| Formula | Symmetry | System | Method | Computed band gap [eV] | observed |
|---|---|---|---|---|---|
| Au2CuSn3 | C2/m | - | SCAN | 0.00 | - |
| Ta2NbN3 | R32 | +1.6% biaxial strain in the (10-10) plane | DFT-PBEsol | 0.00 | - |
| ordered PbS0.2Te0.8 | I4/mmm | under 4.5 GPa | HSEsol | 0.34 | - |
| ordered HgS0.6Se0.2Te0.2 | R3m | biaxially strained by -4.5% in the (0001) plane | DFT-PBEsol | 0.00 | - |
| NiCuAl2 | P4/mmm | biaxially strained by -1% in the (001) plane | DFT-PBEsol | 0.00 | - |
| SrZn2P2 | P-3m1 | - | DFT (r2SCAN) | 1.10 | band gap = 1.7 eV (powder, diffuse reflectance) |
| CoNiGeSi | Pm | ε = +2% along [001], all other strain components zero | DFT-PBE | 0.00 | - |
| trigonal Se | P3_221 | +3% uniaxial strain parallel to [11-20] | HSE06@PBE | 1.13 | unstrained Se (P3121): band gap = 1.74 eV |
| ordered Mg0.5Cd0.25Zn0.25Te | Cm | - | r2SCANh | 2.37 | - |
| ordered Sn0.1Si0.9 | Imm2 | same cell size and shape as GeSi9 | DFT-PBE | 0.19 | - |
| SnSiSe4 | - | sheet | RPBE+SOC | 0.00 | - |
| CsCl-type CsAu | - | +2.4% uniaxial strain parallel to [001] | DFT (LDA) | 0.59 | unstrained CsAu (CsCl type, Pm-3m): optical gap = 2.6 eV (298 K) |
| GaAl6Sb7 | I-4m2 | (001) biaxial strain, ε∥ = +1%, ε⊥ = 0 | DFT-PBEsol | 0.81 | - |
| ordered In0.5Al0.5P0.5Sb0.5 | R3m | - | hybrid DFT (HSE06) | 0.89 | - |
| L10 NiPt | P4/mmm | - | LAK | 0.00 | Pt0.5Ni0.5 (alloy, disordered fcc, Fm-3m): band gap = 0 eV (a metal, no gap) |
| NiAl5 | C2/m | -3% uniaxial strain along [100] | DFT-PBEsol | 0.00 | - |